Computed values

As2Te3 in C2/m by PBE+D3(BJ) -> lattice constant a 14.06 Å, lattice constant b 4.033 Å, lattice constant c 9.727 Å, density 6.451 g/cm³, mean distance to the nearest neighbour 2.750 Å, β of the conventional cell 96.28 °; vs measured: a = 14.342, b = 4.016, c = 9.89 Å (300 K, powder X-ray diffraction, on the paper's own axes), density = 6 g/cm³ (monoclinic, single crystal, 293 K)
CdSnS3 in R3m, sheet, 2L by PBE+D3(BJ) -> mean distance to the nearest neighbour 2.559 Å, height between the outermost atoms 14.72 Å, mean spacing of the layers 8.559 Å
(11-20)-oriented ZnSiN2 surface in P3m1, 6.1 Å thick by DFT (LDA) -> ionization energy 5.73 eV
(010)-oriented YScInN3 surface in Imm2, 9.4 Å thick by HSE03 -> theoretical smallest direct gap 2.345 eV
In2Al3As5 in I-4m2, (100) surface, 6.2 Å film by DFT (PBEsol) -> surface energy 0.74 J/m2
LiPtAl2 in Fm-3m, neutral Al-on-Li antisite defect, 32-atom cell, chemical potentials of the pure elements by DFT (LDA) (remark: doubtful: it includes the strain energy of another functional's geometry) -> defect formation energy 1.87 eV
B6C3Se2S, sheet by DFT (PBEsol) -> hole mass (harmonic mean over directions) 0.331 m_e, highest zone-centre vibration of the computed cell 1006 cm⁻¹
W2RuIrO8 in Cmm2 by DFT (PBEsol) -> lattice constant a 6.771 Å, lattice constant b 6.771 Å, lattice constant c 5.693 Å
LaSbTe in P4/nmm, neutral La vacancy, 24-site supercell by DFT (LDA) (remark: doubtful) -> density of states within about 0.4 eV of the Fermi level 0.508 states/eV per atom
In4TeSeS2 in P3m1, As substituting for Se, under -1.5% of biaxial strain in the (0001) plane (on the ordered crystal's own axes), 1 in 4 by PBE+D3(BJ) (remark: doubtful: the moment doesn't fit the electron count, so bands are partly filled on this k-mesh) -> theoretical widest gap near the Fermi level 0.326 eV, theoretical gap between filled and empty levels 0.000 eV
MgO, (110) film, about 12 Å thick, with Co for the outermost Mg by DFT (PBEsol) -> mean distance to the nearest neighbour 2.056 Å, height between the outermost atoms 10.31 Å, distance from a replaced site to the nearest atom of the rest of the film 2.029 Å
ordered In0.5Al1.5O3 in R3, N on the O site (4-fold site), 8.33% N-doped by DFT (LDA) -> net spin moment of the cell 0.998 μB, largest spin moment on one atom 0.484 μB